Simulation summary

- monoclinic Cu2CdSiSSe3 (Cm, no. 8): DFT-PBEsol effective mass of electrons 0.09 mₑ
- Cd2Ga2O5 (R3m): HSE12 atomic volume 12.4 Å³ per atom
- trigonal Cs2RbBr3 (P-3m1, no. 164): DFT (r2SCAN) heat of formation -2.10 eV per atom
- rock-salt TiC, +1.5% uniaxial strain along [001], other dimensions held: r2SCAN+rVV10 ρ × λ parallel to the c axis 23.35 10⁻¹⁶ Ω m², strain energy 3.587 meV/atom, axial stress under uniaxial loading (tensile positive) 7.452 GPa
- YAl2Ga2N5 (R3m): SevenNet-l3i5 (machine-learned potential) heat of formation -0.92 eV per atom
- trigonal Ba2TeH2 (P-3m1, no. 164), at 8 GPa: hybrid DFT (HSE06) computed band gap 2.10 eV
- tetragonal MgHgPb2P4 (I-4, no. 82): PBEsol+D3(BJ) heat of formation 0.15 eV per atom
- tetragonal SrCa2Si (P4/mmm, no. 123), on the lattice of SrCa2Ga: r2SCAN+rVV10 computed band gap 0.00 eV
- rhombohedral InAl5N4As2 (R3, no. 146): vdW-DF3-opt2 effective mass of electrons 0.20 mₑ
- tetragonal MgGa2Se4 (I-42m, no. 121): DFT-PBEsol (remark: doubtful) harmonic mean of the directional hole effective masses 0.326 mₑ
- VWCuPt (Pmmm): DFT-PBEsol heat of formation -0.08 eV per atom
- cubic Sr2LaFeO6 (Fm-3m, no. 225): r2SCANh (remark: not the ground state) computed band gap 1.97 eV
- rhombohedral Sn3Ge3N8 (R-3m, no. 166): DFT-PBEsol effective mass of electrons 0.13 mₑ
- monoclinic Li2MgSnSe4 (P2/m, no. 10): r2SCAN+rVV10 (remark: doubtful: it includes the strain energy of another functional's geometry) heat of formation -1.07 eV per atom
- rhombohedral LiLaAg2 (R-3m, no. 166): hybrid DFT (HSE06) D(E) averaged from about 0.2 eV below to about 0.2 eV above EF 0.567 states/eV per atom, average band velocity magnitude at EF 4.880 10⁵ m/s, G_Hill 17.12 GPa, E_Hill 45.74 GPa, single-crystal elastic constant C11 69.22 GPa, single-crystal elastic constant C12 33.30 GPa
- orthorhombic Mg4Sc4ZnCu (Cmmm, no. 65): DFT (LDA) (remark: doubtful: it includes the strain energy of another functional's geometry) heat of formation -0.12 eV per atom
- monoclinic CsBeAs (C2/m, no. 12): DD-RSH-CAM+SOC computed band gap 2.60 eV
- Zn5SeTe4 (Imm2): DFT-PBEsol heat of formation -0.44 eV per atom
- rhombohedral Pb2AlTaO6 (R-3, no. 148): MACE-MPA-0 (machine-learned potential) single-crystal elastic constant C44 71.87 GPa, Poisson's ratio (Voigt–Reuss–Hill average) 0.292, longitudinal acoustic velocity (polycrystalline average) 5.362 km s⁻¹, aggregate shear-wave velocity VS 2.907 km s⁻¹, Debye temperature from elastic wave velocities 415.7 K
- PtPd2Cd (Cmmm): r2SCAN+rVV10+SOC D(E) averaged from about 0.4 eV below to about 0.4 eV above EF 0.779 states/eV per atom
- orthorhombic NbVW2 (Cmmm, no. 65): MACE-MPA-0 (machine-learned potential) G_Hill 93.67 GPa, E_Hill 252.8 GPa, Poisson's ratio (Voigt–Reuss–Hill average) 0.350, longitudinal acoustic velocity (polycrystalline average) 5.527 km s⁻¹, aggregate shear-wave velocity VS 2.658 km s⁻¹, Debye temperature from elastic wave velocities 352.9 K
- tetragonal Fe2Co3Pt (P4mm, no. 99): SevenNet-0 (machine-learned potential) (remark: doubtful: it relaxed to a cell whose proportions differ from the given one's by over 8%) compression modulus 123 GPa
- TaSiAs (P4/nmm): DFT (r2SCAN) ρ × λ parallel to the c axis 28.27 10⁻¹⁶ Ω m²
- tetragonal Sc2MnNiAu8 (I4/mmm, no. 139): DFT (r2SCAN) atomic volume 17.3 Å³ per atom
- tetragonal Cd2AgAu5 (I4/mmm, no. 139): DFT (r2SCAN) mass per unit volume 15.20 g cm⁻³, average nearest-neighbor distance 2.931 Å, lattice parameter a 5.925 Å, lattice constant c 8.199 Å, average nearest-neighbor distance around Cd (CN = 12) 2.942 Å
- tetragonal CaNb2Pt2 (I4/mmm, no. 139): MS-B86bl heat of formation -0.40 eV per atom
- NbPd3Zn2 (P4/mmm): DFT-PBEsol compression modulus 183 GPa
- rock-salt PbSe, -3.6% uniaxial strain along [111]: rSCAN atomic volume 29.1 Å³ per atom [experimental value: unstrained PbSe (Fm-3m): volume = 28.67 Å³/atom (298 K, diffraction)]
- KTlPdCl3Br (Pm): vdW-DF-cx atomic volume 29.9 Å³ per atom
- rhombohedral ZrSn5N8 (R-3m, no. 166): PET-MAD-S 1.6+D3(BJ) (machine-learned potential) heat of formation -0.29 eV per atom
- tetragonal MgCd4Se5 (I-4m2, no. 119): BEEF-vdW harmonic mean of the directional hole effective masses 0.248 mₑ, G_Hill 14.49 GPa, E_Hill 39.00 GPa, single-crystal elastic constant C11 66.26 GPa, single-crystal elastic constant C12 24.35 GPa
- orthorhombic In4AlP4Bi (Imm2, no. 44): PET-OMAD-S (machine-learned potential) G_Hill 23.19 GPa, E_Hill 61.57 GPa, Poisson's ratio (Voigt–Reuss–Hill average) 0.328, longitudinal acoustic velocity (polycrystalline average) 4.186 km s⁻¹, aggregate shear-wave velocity VS 2.120 km s⁻¹, Debye temperature from elastic wave velocities 237.7 K